Calculated properties

Sb4Se5S (space group #31), nanosheet, layer count 1 by revPBE+D3 (remark: doubtful) → ionization potential 5.24 eV
chalcopyrite CuGaS2 (space group I-42d), (110) surface, 9.5 Å film by GGA-PBE → calculated band gap 1.22 eV [experimental value: bulk CuGaS2 (chalcopyrite, I-42d): band gap = 2.4 eV]